Calculated properties

With r²SCAN, we obtain for V6Ni16Si7 G-phase a highest magnetic moment on any atom of 1.79 μ_B, a saturation magnetization of 0.12 T, a magnitude of the spin polarization at the Fermi level of 4 % and an E(lowest non-FM order) − E(FM) of -30 meV per magnetic atom. Calculations on CaLa2Mn6Rh7O24 (space group R-3) with HSE06 (remark: the magnetic order is undecided) yield a highest magnetic moment on any atom of 3.30 μ_B, a saturation magnetization of 0.03 T and an E(lowest non-FM order) − E(FM) of -8 meV per magnetic atom. Calculations on Dy2MnSbO7 (space group Imma) with r2SCAN+U (remark: 4f moments left out; the magnetic order is undecided) yield a highest magnetic moment on any atom of 3.42 μ_B, a saturation magnetization of 0.00 T and an E(lowest non-FM order) − E(FM) of -1 meV per magnetic atom. Calculations on strontium tin niobium oxide (Sr4Sn11NbO16) (space group P1) with r²SCAN yield a highest magnetic moment on any atom of 0.24 μ_B, a saturation magnetization of 0.00 T and an E(lowest non-FM order) − E(FM) of -13.4 meV per magnetic atom. With r2SCAN+rVV10, we obtain for Cs2LiRuI6 (space group P-3m1) (remark: the magnetic order is undecided) a highest magnetic moment on any atom of 0.82 μ_B and a saturation magnetization of 0.00 T. With r²SCAN, we obtain for Pd7Ag (space group Fm-3m) a highest magnetic moment on any atom of 0.30 μ_B, a saturation magnetization of 0.19 T, a magnitude of the spin polarization at the Fermi level of 36 % and an E(lowest non-FM order) − E(FM) of 5 meV per magnetic atom. With r²SCAN, we obtain for Cu3(PO4)2 (space group P-1) a highest magnetic moment on any atom of 0.70 μ_B, a saturation magnetization of 0.00 T and an E(lowest non-FM order) − E(FM) of -16 meV per magnetic atom. When Cu3(PO4)2 (P-1) is measured, the ordered moment is 0.68 μB (for Cu). With r²SCAN, we obtain for iron silicide (Fe11Si5) (space group Pm-3m) (remark: the magnetic order is undecided) a highest magnetic moment on any atom of 2.81 μ_B, a saturation magnetization of 1.09 T, a magnitude of the spin polarization at the Fermi level of 39 % and an E(lowest non-FM order) − E(FM) of 15 meV per magnetic atom. Calculations on VNi7Si16 (space group Fm-3m) with r²SCAN yield a highest magnetic moment on any atom of 0.43 μ_B, a saturation magnetization of 0.00 T, a magnitude of the spin polarization at the Fermi level of 0.00 % and an E(lowest non-FM order) − E(FM) of -15 meV per magnetic atom. With r2SCAN+rVV10, we obtain for monoclinic Ni3Se4 a highest magnetic moment on any atom of 0.83 μ_B, a saturation magnetization of 0.04 T and a magnitude of the spin polarization at the Fermi level of 33 %. Calculations on intermetallic Fe3Co5 (space group Cmmm) with r²SCAN yield a highest magnetic moment on any atom of 3.05 μ_B, a saturation magnetization of 2.35 T, a magnitude of the spin polarization at the Fermi level of 58 % and an E(lowest non-FM order) − E(FM) of 139 meV per magnetic atom. With r2SCAN+U, we obtain for gallium vanadium oxide (Ga2V3O8) (space group C2/c) (remark: the magnetic order is undecided) a highest magnetic moment on any atom of 1.48 μ_B, a saturation magnetization of 0.08 T and an E(lowest non-FM order) − E(FM) of -22 meV per magnetic atom. With r²SCAN, we obtain for titanium vanadium silicide (Ti3V2Si3) (space group P63/mcm) a highest magnetic moment on any atom of 0.73 μ_B, a saturation magnetization of 0.00 T, a magnitude of the spin polarization at the Fermi level of 0.00 % and an E(lowest non-FM order) − E(FM) of -16 meV per magnetic atom. Calculations on Cs12Pb11AlBr24Cl12 (space group Cm) with HSEsol (remark: the magnetic order is undecided) yield a highest magnetic moment on any atom of 0.24 μ_B and a saturation magnetization of 0.01 T. With r2SCAN+rVV10, we obtain for intermetallic CaScBi (space group P4/nmm) a highest magnetic moment on any atom of 0.65 μ_B, a saturation magnetization of 0.00 T, a magnitude of the spin polarization at the Fermi level of 0.00 % and an E(lowest non-FM order) − E(FM) of -4 meV per magnetic atom. With r²SCAN, we obtain for LiMnZn6 (space group P4/mmm) a highest magnetic moment on any atom of 3.58 μ_B, a saturation magnetization of 0.00 T, a magnitude of the spin polarization at the Fermi level of 0.00 % and an E(lowest non-FM order) − E(FM) of -23 meV per magnetic atom.